sodium yttrium oxide in P63/mmc, #194, under 10 GPa by PET-MAD-S 1.6 (machine-learned potential) → volume 12.7 Å³ per atom; vs measured: NaYO2 (C2/c) at ambient pressure: volume = 13.62 Å³/atom (diffraction)
moganite (SiO2) in C2/c by r2SCAN meta-GGA → volume 12.6 Å³ per atom; vs measured: volume = 12.67 Å³/atom (298 K, diffraction)
C6 Si2 Ta3 Zr1 in P3m1, #156 by r2SCAN meta-GGA → volume 13.3 Å³ per atom
Al7 Pt5 Rh2 in Cmmm, #65 by PET-OMat-S (machine-learned potential) → volume 14.4 Å³ per atom
C1 Hf1 N4 Nb4 in R3m, #160 by r2SCAN meta-GGA → volume 11.0 Å³ per atom
AlB2-type chromium diboride in P6/mmm, #191 by r2SCAN meta-GGA → volume 7.8 Å³ per atom; vs measured: volume = 7.82 Å³/atom (diffraction)
Cs2 H6 Si1 in Fm-3m, #225, -1% uniaxial deformation along [001] by DFT-LDA → volume 15.3 Å³ per atom
Mg1 Na2 S4 Si1 in I-42m, #121 by HSE06 hybrid DFT → volume 20.3 Å³ per atom
tantalum(IV) sulfide in R3m, #160, under 6 GPa by BEEF-vdW → volume 18.2 Å³ per atom; vs measured: TaS2 (Fmm2) at ambient pressure: volume = 35.06 Å³/atom (diffraction)
Ag1 Bi1 Se4 Si1 in I-4, #82 by r2SCAN meta-GGA → volume 27.9 Å³ per atom
Al5Sb4As in R-3m by HSE12s → volume 22.1 Å³ per atom
Pt8 Zr1 in I4/mmm, #139 by SevenNet-l3i5 (machine-learned potential) → volume 16.2 Å³ per atom